First-principles data

Task: estimate the DFT (PBE) result for PtAl intermetallic in No. 123.
Answer: volume 14.8 Å³ per atom

Q: What does SevenNet-0 (machine-learned potential) give for Ba2ZrSnO6 in P4/mmm?
A: The volume is 15.1 Å³ per atom.

Q: What does PET-OMAD-S (machine-learned potential) give for WGeSi in C2/m?
A: The volume is 14.1 Å³ per atom.

Q: What does DFT (PBEsol) give for the strontium calcium lead oxide SrCaPb2O6 in No. 121?
A: The volume is 14.4 Å³ per atom.

Task: estimate the DFT (PBE) result for SnSi2O6 in No. 5.
Answer: volume 14.9 Å³ per atom

Q: What does PET-OMAD-S (machine-learned potential) give for Ga7P4Sb3 in No. 146?
A: The volume is 23.2 Å³ per atom.

Task: estimate the DFT (PBEsol) result for PbSnSSe in R3m.
Answer: volume 25.9 Å³ per atom

Task: estimate the GFN1-xTB (tight binding) result for the hafnium zirconium molybdenum sulfide HfZrMo2S8 in No. 6 (remark: doubtful: it relaxed to a cell whose proportions differ from the given one's by over 8%).
Answer: volume 19.4 Å³ per atom

Q: What does GFN1-xTB (tight binding) give for germanium-I?
A: The volume is 24.4 Å³ per atom.
Experiment gives it a volume of 22.63 Å³/atom (diffraction).

Task: estimate the SevenNet-0 (machine-learned potential) result for nickel monoaluminide in No. 12.
Answer: volume 12.5 Å³ per atom
Measurements on NiAl (Pm-3m) find a volume of 11.96 Å³/atom (diffraction).

Task: estimate the MACE-MPA-0+D3(BJ) (machine-learned potential) result for the lithium gallium aluminum oxide Li3Ga2AlO6 in No. 12.
Answer: volume 8.6 Å³ per atom

Q: What does DFT (r2SCAN) give for In2Ga2AlP5 in Cm?
A: The volume is 22.4 Å³ per atom.

Q: What does MACE-MPA-0 (machine-learned potential) give for Co4HfZrSi3Ge in Amm2?
A: The volume is 13.8 Å³ per atom.

Q: What does DFT (PBEsol) give for TaNbAsP in No. 44?
A: The volume is 16.3 Å³ per atom.

Q: What does DFT-LDA give for ZrO2 in P42/nmc?
A: The volume is 10.8 Å³ per atom.
In the lab, it shows a volume of 11.13 Å³/atom (diffraction).

Task: estimate the MACE-MPA-0 (machine-learned potential) result for B2 AuZn in Pm-3m.
Answer: volume 16.2 Å³ per atom
In experiments on AuZn (Pm-3m), the volume is 16.23 Å³/atom (diffraction).